When rhombohedral NiTi3S6 in R-3 ((0001) in-plane biaxial strain of +0.8%) is calculated with BEEF-vdW, the DOS within ~0.2 eV of EF is 0.398 states/eV per atom, the strain energy per atom is 0.963 meV/atom and the direction-averaged in-plane stress σip (positive for tension) is 1.300 GPa. When V4C2SnGe in P-6m2 is calculated with DFT (PBEsol) (remark: doubtful: the average over energy may be far from the value at the Fermi level itself, and can even change the other way), the DOS within ~0.2 eV of EF is 0.674 states/eV per atom. We ran HSE12s on Co3Pd2Pt3 in P3m1 and found that its DOS within ~0.2 eV of EF is 0.482 states/eV per atom, its spin polarization near EF is -45.70 % and its largest atomic spin magnetic moment is 2.555 μ_B. When tetragonal Na2MgSiSe4 in I-42m is calculated with DFT (PBEsol), the mean atomic volume is 27.3 A^3/atom. We ran DFT (PBEsol) on monoclinic MnMg2Cl6 in C2/m (spin-polarized, FM) and found that its largest atomic spin magnetic moment is 4.322 μ_B. We ran DFT (PBEsol) on tetragonal Al2Co3Cu in P4/mmm and found that its single-crystal elastic constant C13 is 154.7 GPa, its single-crystal elastic constant C33 is 275.5 GPa, its single-crystal elastic constant C44 is 154.0 GPa, its largest atomic spin magnetic moment is 0.548 μ_B, its E_MCA (positive: easy axis, negative: easy plane) is -0.023 meV/atom and its K_MCA (> 0 for an easy axis) is -0.326 MJ/m³. We ran PET-OMat-S (machine-learned potential) on tetragonal W7V in P4/mmm (remark: without LO-TO splitting) and found that its maximum zone-center phonon frequency (no LO-TO splitting) is 277 1/cm. We ran DFT (r2SCAN) on orthorhombic GaZnF5 in Immm ([100] axis strained uniaxially by -3%) and found that its mean atomic volume is 12.3 A^3/atom. We ran PET-OMat-S (machine-learned potential) on orthorhombic MgIn2SiSn2 in Ibam (remark: doubtful: it relaxed to a cell whose proportions differ from the given one's by over 8%) and found that its mean atomic volume is 26.3 A^3/atom. When orthorhombic Ga3ZnTi2 in Cmmm (-1.5% [100] uniaxial strain, lateral dimensions fixed) is calculated with DFT-LDA, the DOS within ~0.2 eV of EF is 0.453 states/eV per atom. We ran DFT (r2SCAN) on tetragonal La5SbBi4 in I4/m (+2% [001] uniaxial strain, lateral dimensions fixed) and found that its DOS within ~0.2 eV of EF is 0.069 states/eV per atom, its strain energy per atom is 5.113 meV/atom and its uniaxial stress (tension positive) is 2.179 GPa. When scheelite-type VLuO4 (strained +2.25% in shear between [001] and [100]) is calculated with DFT (r2SCAN), the mean NN distance is 1.822 Å, the minimum first-shell distance around V is 1.726 Å and the longest V–X distance (X = first-shell neighbor) is 1.732 Å. We ran rVV10 on tetragonal Ta2LaSi2C in P4/mmm and found that its DOS within ~0.2 eV of EF is 0.572 states/eV per atom. We ran PET-OMAD-S (machine-learned potential) on orthorhombic Al3N2As in Cmc21 ((001) in-plane biaxial strain of +2.25%) and found that its mean atomic volume is 13.9 A^3/atom. When tetragonal Cu2GeAs2 in I-42d is calculated with PBEsol+D3, the E_form is 0.13 eV per atom. When orthorhombic GaInO3 in Cmc21 ((010) in-plane biaxial strain of -1%) is calculated with HSE06+D3, the mean atomic volume is 12.6 A^3/atom. Experiment gives unstrained GaInO3 (P63/mmc) a volume of 11.42 Å³/atom (diffraction). We ran WC on trigonal Fe5Si in P-3m1 ((0001) in-plane biaxial strain of -0.5%) and found that its mean atomic volume is 10.6 A^3/atom. When HfSnSi2O8 in I-4m2 is calculated with SevenNet-l3i5+D3(BJ) (machine-learned potential), the mean atomic volume is 10.8 A^3/atom. We ran r2SCAN+D3(BJ) on trigonal TaW3S2Se4Te2 in P3m1 (ordering with P3m1 symmetry, 0% of pairs unlike) and found that its DOS within ~0.4 eV of EF is 0.290 states/eV per atom. When monoclinic C14H4Te12 in P21 is calculated with r2SCAN+D4 (remark: doubtful), the effective mass of electrons is 5.41 m_0. We ran DFT (PBEsol) on monoclinic Sc3Y3AsTe5 in Cm and found that its E_form is -1.34 eV per atom. We ran hybrid DFT (HSE06) on CaSb in P63/mmc and found that its mean atomic volume is 32.6 A^3/atom. We ran hybrid DFT (HSE06) on monoclinic IrSr3C3P2N in Pm and found that its effective mass of electrons is 1.83 m_0. When tetragonal FeI4 in I-42m is calculated with r2SCAN+D3(BJ), the DOS within ~0.2 eV of EF is 0.814 states/eV per atom, the spin polarization near EF is 78.15 %, the shear modulus (VRH average) is 2.93 GPa, the isotropic Young's modulus in the Voigt–Reuss–Hill (VRH) scheme is 8.15 GPa, the single-crystal elastic constant C11 is 15.65 GPa and the single-crystal elastic constant C12 is 9.24 GPa.